compound; symmetry; system; method; remark; result; experiment
TaMoSSe3; #156; -; rev-vdW-DF2; -; electronic DOS in a window of about ±0.2 eV centered on the Fermi energy 0.443 states/eV per atom; -
Ni5Au2; C2/m; -2% biaxial strain in the (001) plane; PBE; -; "electronic DOS in a window of about ±0.2 eV centered on the Fermi energy 1.639 states/eV per atom; spin polarisation near the Fermi level -76.63 %; largest on-site spin moment 0.545 μB; strain-induced change in total energy 6.588 meV per atom; mean in-plane stress σ∥ (positive = tensile) -4.165 GPa"; -
TiAl3; I4/mmm; on the lattice of CuAl3; SCAN; -; "electronic DOS in a window of about ±0.2 eV centered on the Fermi energy 0.626 states/eV per atom; Fermi-surface average of vF 3.492 10⁵ m/s"; -
NbPI; #156; -; PBE; -; "electronic DOS in a window of about ±0.2 eV centered on the Fermi energy 0.992 states/eV per atom; Fermi-surface average of vF 3.009 10⁵ m/s"; -
SrAl2PbO6; #123; P = 3 GPa; r2SCAN; -; electronic DOS in a window of about ±0.2 eV centered on the Fermi energy 0.470 states/eV per atom; -
SiTeH2; #123; -; PBE; -; electronic DOS in a window of about ±0.2 eV centered on the Fermi energy 0.335 states/eV per atom; -
GaP; #187; -; PBEsol; -; "electronic DOS in a window of about ±0.2 eV centered on the Fermi energy 0.401 states/eV per atom; energy per atom referenced to the R-3m structure 353.2 meV per atom"; -
LiIn3; #194; -; revPBE; doubtful; electronic DOS in a window of about ±0.2 eV centered on the Fermi energy 0.382 states/eV per atom; -
HfTa3Si2Ge2; #6; P = 3 GPa; PBEsol; -; electronic DOS in a window of about ±0.2 eV centered on the Fermi energy 0.547 states/eV per atom; -
Ir2CoNiSi4; Pm; +1.8% shear strain between [001] and [010]; PBE; doubtful; electronic DOS in a window of about ±0.2 eV centered on the Fermi energy 0.251 states/eV per atom; -
fcc Co; -; -; revTPSS; -; "electronic DOS in a window of about ±0.2 eV centered on the Fermi energy 1.074 states/eV per atom; Fermi-surface average of vF 4.026 10⁵ m/s; spin polarisation near the Fermi level -72.65 %; largest on-site spin moment 1.686 μB; energy relative to hcp 13.41 meV per atom"; Co (cubic close-packed (fcc), nanocrystalline, Fm-3m): ordered moment = 1.8 μB (film, 21.6 nm, for Co, 300 K, SQUID magnetometry)
MnPdCo2; #99; uniaxial [001] strain of +1.5%, laterally clamped; PBE; -; "electronic DOS in a window of about ±0.2 eV centered on the Fermi energy 1.206 states/eV per atom; spin polarisation near the Fermi level -27.76 %; largest on-site spin moment 3.440 μB; strain-induced change in total energy 1.730 meV per atom; uniaxial stress (tension positive) 3.046 GPa"; -
CdSnSSe; #38; P = 6 GPa; optB86b-vdW; -; "electronic DOS in a window of about ±0.2 eV centered on the Fermi energy 0.231 states/eV per atom; Fermi-surface average of vF 4.888 10⁵ m/s"; -
body-centered cubic Mo; -; biaxially strained by +0.75% in the (001) plane; optB88-vdW; -; "electronic DOS in a window of about ±0.2 eV centered on the Fermi energy 0.643 states/eV per atom; Fermi-surface average of vF 7.890 10⁵ m/s"; -
Bi2RuFeO6; #25; -; r2SCAN; doubtful; "electronic DOS in a window of about ±0.2 eV centered on the Fermi energy 0.349 states/eV per atom; spin polarisation near the Fermi level -63.91 %; largest on-site spin moment 3.770 μB"; -
WCo3PtNi3; #115; -1% uniaxial strain parallel to [110]; PBEsol; -; "electronic DOS in a window of about ±0.2 eV centered on the Fermi energy 1.074 states/eV per atom; spin polarisation near the Fermi level -42.80 %; largest on-site spin moment 0.905 μB; strain-induced change in total energy 1.466 meV per atom; uniaxial stress (tension positive) -3.873 GPa"; -
MgBi2; #191; lattice parameters set to AgBi2 values; PBE; doubtful; "electronic DOS in a window of about ±0.2 eV centered on the Fermi energy 0.598 states/eV per atom; Fermi-surface average of vF 8.803 10⁵ m/s"; -
fcc Cu; -; -; PW91; -; "electronic DOS in a window of about ±0.2 eV centered on the Fermi energy 0.282 states/eV per atom; Fermi-surface average of vF 11.85 10⁵ m/s"; -
LuPdGa2; #65; lattice parameters set to LaPdGa2 values; WC; -; electronic DOS in a window of about ±0.2 eV centered on the Fermi energy 0.501 states/eV per atom; -
ZnSiN2; #187; -; r2SCAN+D3(BJ); -; "electronic DOS in a window of about ±0.2 eV centered on the Fermi energy 0.256 states/eV per atom; Fermi-surface average of vF 5.124 10⁵ m/s"; -
AuIn4; Ccce; -; vdW-DF2; -; electronic DOS in a window of about ±0.2 eV centered on the Fermi energy 0.497 states/eV per atom; -
SnNbS4; #156; lattice parameters set to SnPtS4 values; LDA; -; electronic DOS in a window of about ±0.2 eV centered on the Fermi energy 0.452 states/eV per atom; -
Mn3Fe3Sn2; #187; biaxially strained by +3% in the (0001) plane; r2SCAN; doubtful: the cell may not be fully relaxed; "electronic DOS in a window of about ±0.2 eV centered on the Fermi energy 0.694 states/eV per atom; spin polarisation near the Fermi level -38.55 %; largest on-site spin moment 3.531 μB"; -
Fe3Sn; #194; ferromagnetic configuration; PBEsol; -; "electronic DOS in a window of about ±0.2 eV centered on the Fermi energy 0.639 states/eV per atom; spin polarisation near the Fermi level -5.04 %; largest on-site spin moment 2.272 μB"; Fe3Sn (D0_19, P63/mmc): ordered moment = 2.27 μB (for Fe, 77 K)
Mn2STe; #156; -; PBEsol; not the ground state; "electronic DOS in a window of about ±0.2 eV centered on the Fermi energy 0.704 states/eV per atom; Fermi-surface average of vF 1.625 10⁵ m/s; spin polarisation near the Fermi level -58.37 %; largest on-site spin moment 4.176 μB"; -
GaN; #187; P = 10 GPa; PBE; -; "electronic DOS in a window of about ±0.2 eV centered on the Fermi energy 0.234 states/eV per atom; Fermi-surface average of vF 4.876 10⁵ m/s"; -
HfTiTa2Si4; #25; -; r2SCAN+rVV10; -; electronic DOS in a window of about ±0.2 eV centered on the Fermi energy 0.440 states/eV per atom; -
MoPtS3Se; #6; -; rVV10; -; "electronic DOS in a window of about ±0.2 eV centered on the Fermi energy 0.288 states/eV per atom; largest on-site spin moment 0.101 μB"; -
TiMo3CN3; #156; biaxially strained by +1.6% in the (0001) plane; vdW-DF-cx; -; "electronic DOS in a window of about ±0.2 eV centered on the Fermi energy 0.335 states/eV per atom; strain-induced change in total energy 11.35 meV per atom; mean in-plane stress σ∥ (positive = tensile) 10.91 GPa"; -
Co3Ta2Si4; P-3m1; -; PBEsol; -; electronic DOS in a window of about ±0.2 eV centered on the Fermi energy 0.455 states/eV per atom; -
NbMoAs4; #8; uniaxial [010] strain of +2.4%, laterally clamped; PBEsol; -; "electronic DOS in a window of about ±0.2 eV centered on the Fermi energy 0.491 states/eV per atom; strain-induced change in total energy 6.501 meV per atom; uniaxial stress (tension positive) 4.593 GPa"; -
δ′-NbN; P63/mmc; -; PBE; -; "electronic DOS in a window of about ±0.2 eV centered on the Fermi energy 0.205 states/eV per atom; Fermi-surface average of vF 4.490 10⁵ m/s; relative energy (rocksalt phase = 0) -152.8 meV per atom"; -